Calculated properties

tetragonal Al$_4$PtRh [No. 123] | PET-MAD-S 1.6 (machine-learned potential) | cell volume per atom 17 Å³/atom
Hf2TiO6 [I4/mmm], at 4 GPa | PET-OMAD-S (machine-learned potential) | cell volume per atom 10 Å³/atom
LuIn3 [Pm-3m] | PW91 | cell volume per atom 25 Å³/atom [observed: volume 23.59 Å³/atom (diffraction)]
trigonal Mo$_2$S$_7$TeW$_2$ [No. 156] | GFN1-xTB (tight binding) | cell volume per atom 17 Å³/atom
CoNiSi4 [C2/m], -2.4% biaxial strain in the (001) plane | DFT (PBEsol) | cell volume per atom 12 Å³/atom
monoclinic Ge$_2$MoSi$_2$W [No. 8] | DFT (PBEsol) | cell volume per atom 14 Å³/atom
tetragonal ordered Sc$_{0.5}$Ga$_{0.5}$N [No. 123] | DFT (PBEsol) | cell volume per atom 10 Å³/atom
rock-salt AgCl, +1.5% isotropic strain within the (110) plane | GFN1-xTB (tight binding) | cell volume per atom 22 Å³/atom [observed: unstrained AgCl (Fm-3m): volume 21.33 Å³/atom (diffraction)]
trigonal Mg$_6$S$_2$Se$_3$Te [No. 156] | r2SCAN meta-GGA | cell volume per atom 26 Å³/atom
orthorhombic BCo [No. 62] | CHGNet 0.3.0 (machine-learned potential) | cell volume per atom 8 Å³/atom [observed: volume 7.86 Å³/atom (diffraction)]
MgHgS2 [P-4m2] | PET-OMat-S (machine-learned potential) | cell volume per atom 25 Å³/atom
orthorhombic BiO$_6$Sr$_2$Ta [No. 38], +2% isotropic strain within the (010) plane | WC | cell volume per atom 17 Å³/atom
rhombohedral AsSbSiZn [No. 160], +0.5% isotropic strain within the (0001) plane | SevenNet-l3i5 (machine-learned potential) | cell volume per atom 25 Å³/atom
orthorhombic MoNbSe$_8$W$_2$ [No. 25], +1% [001] uniaxial strain | rev-vdW-DF2 | cell volume per atom 21 Å³/atom
triclinic C$_4$Ta$_3$W [No. 2], C2/m-ordered, unlike-pair fraction 42% | DFT-LDA | cell volume per atom 11 Å³/atom
TaNbO5 [Pm] | DFT (PBE) | cell volume per atom 14 Å³/atom